- Zn2HgCdMg2Te6 (P2, no. 3), ε_biax = -2.4% in the (001) plane: DFT-PBEsol strain energy 8.731 meV atom⁻¹, average in-plane stress (tensile positive) -2.112 GPa
- PtAg3 intermetallic (Pm-3m, no. 221), ε_biax = -1% in the (111) plane: PET-OMAD-S (machine-learned potential) (remark: without LO-TO splitting) highest-frequency Γ mode without LO–TO splitting 195 cm⁻¹
- GaAgGeO4 (I-4, no. 82): r2SCAN+D3(BJ) (remark: doubtful: it includes the strain energy of another functional's geometry) E_f -1.53 eV atom⁻¹
- lanthanum titanium oxide La4Ti3O12 (R-3, no. 148), +2.4% equibiaxial strain in (11-20), other strain components zero: DFT-PBEsol (remark: without LO-TO splitting) highest-frequency Γ mode without LO–TO splitting 706 cm⁻¹
- strontium cadmium hydride Sr2CdH6 (Fm-3m, no. 225): DFT-r2SCAN m_h* (harmonic average over directions) 0.316 mₑ
- rubidium potassium sodium bromide RbK2NaBr4 (P2/m, no. 10), ε_biax = -1.5% in the (001) plane: DFT-PBEsol static k value 6.8
- CaGeSeO6 (P312): DFT-r2SCAN (remark: doubtful) m_h* (harmonic average over directions) 5.805 mₑ
- MgP4O8 (P-1, no. 2): DFT-HSE06 theoretical bandgap 1.96 eV
- Ba4Zn2Bi3P (Cm): PBEsol0 theoretical bandgap 1.35 eV
- TaPd2Pt intermetallic (P4/mmm, no. 123): MS-B86bl E_f -0.46 eV atom⁻¹
- SnGe4Se4Te (R3m), +1.5% biaxial strain in the (0001) plane, other dimensions held: DFT-r2SCAN (remark: without LO-TO splitting) highest-frequency Γ mode without LO–TO splitting 196 cm⁻¹
- tantalum tungsten molybdenum carbide Ta2WMoC2 (Pm, no. 6): DFT-PBEsol near-Fermi-level density of states (DOS, window half-width ≈ 0.2 eV) 0.411 states/eV per atom, VRH shear modulus G 163.7 GPa, E_VRH 413.2 GPa, ħω_p (directional average) 5.277 eV, orientationally averaged ρλ figure of merit 10.79 10⁻¹⁶ Ω m², VRH Poisson's ratio 0.262
- post-perovskite MgGeO3 (Cmcm, no. 63), +0.75% uniaxial strain parallel to [010]: r2SCAN50 theoretical bandgap 8.31 eV [expt.: unstrained MgGeO3 (Pbca): optical gap = 5.68 eV (polycrystal, 295 K, diffuse reflectance)]
- BaGeAs2O8 (C2/m, no. 12), ε_biax = -2% in the (001) plane: DFT-HSE06 theoretical direct band gap 5.246 eV
- SO2 (Aea2, no. 41), P = 3 GPa: HSE06+BSE E_b (lowest direct exciton) 2.987 eV, lowest bright exciton energy 1.901 eV
- ScPtF6 (P-1): DFT-HSE06 cell volume per atom 15.3 Å^3/atom
- manganese aluminum germanide MnAlGe (I4mm, no. 107), in the MnAlSi lattice: HISS theoretical bandgap 2.50 eV [expt.: unstrained MnAlGe (P4/nmm): band gap = 0 eV (metallic, no gap)]
- α-Sn, ε_biax = +2.4% in the (001) plane: GFN1-xTB (tight binding) strain energy 7.109 meV atom⁻¹, average in-plane stress (tensile positive) 1.357 GPa
- niobium vanadium nitride NbVN2 (Pmm2, no. 25), (3+3) SL: DFT-HSE06 theoretical bandgap 0.00 eV
- KRb3Ge2As4 (Cm): DFT-r2SCAN m_h* (harmonic average over directions) 0.989 mₑ, highest phonon frequency at q = 0 for the cell used in the calculation 269.2 cm⁻¹, ΔH_mix relative to Rb2GeAs2 (Ibam) and K2GeAs2 (Ibam) 2.390 meV atom⁻¹
- CsK2Ag3Sb2 (R-3m), on the lattice of RbK2Ag3Sb2: DFT-HSE06 theoretical bandgap 1.59 eV
- Pb3CdSe2STe (Cm, no. 8): DFT (LDA) electron effective mass 0.21 mₑ
- tantalum cobalt antimonide TaCo2Sb2 (P-3m1, no. 164): PET-OMat-S (machine-learned potential) elastic tensor component C44 1.57 GPa, VRH Poisson's ratio 0.240
- Ga3NAs2 (P3m1, no. 156), ε_biax = +2.4% in the (10-10) plane: DFT-PBEsol (remark: without LO-TO splitting) highest-frequency Γ mode without LO–TO splitting 543 cm⁻¹